compound	space group	system	method	result	experiment
TaFeGa5	P4/mmm	-	WC	reflectance at 589 nm 50.97 %; refractive index at 589 nm 3.154; extinction coefficient at 589 nm 2.911; refractive index at 193 nm 1.162; extinction coefficient at 193 nm 2.971	-
chalcopyrite magnesium germanium diphosphide	-	+1% biaxial strain in the (001) plane	HSE06	computed smallest direct gap 2.026 eV; hole mass (harmonic mean over directions) 0.297 m_e; median energy of the optical transitions 5.350 eV; energy relative to the unstrained cell 1.112 meV/atom; mean in-plane stress, positive in tension 0.850 GPa	unstrained MgGeP2 (sphalerite, F-43m): band gap = 2.0 eV
Cd4Hg3Se3Te4	R3m	-	r2SCAN	volume 32.6 Å³/atom	-
sodium hexafluoroantimonate(V)	Fm-3m, cubic	-	WC	volume 18.9 Å³/atom	volume = 17.13 Å³/atom (diffraction)
TiCoSi	P-62m, hexagonal	-4.5% biaxial strain in the (10-10) plane	PBEsol	density of states within about 0.2 eV of the Fermi level 0.824 states/eV per atom; energy relative to the unstrained cell 65.80 meV/atom; mean in-plane stress, positive in tension -18.34 GPa	-
V3Si5C8	P3m1, trigonal	-	MACE-MPA-0 (machine-learned potential)	volume 11.0 Å³/atom	-
In3Bi3Se7S	R3m, rhombohedral	+2.25% biaxial strain in the (11-20) plane, other dimensions held	PBEsol	density of states within about 0.4 eV of the Fermi level 0.252 states/eV per atom; energy relative to the unstrained cell 9.217 meV/atom; mean in-plane stress, positive in tension 2.148 GPa	-
Cs2Cu2HfSe4	C222	-	HSE06	computed band gap 2.77 eV	-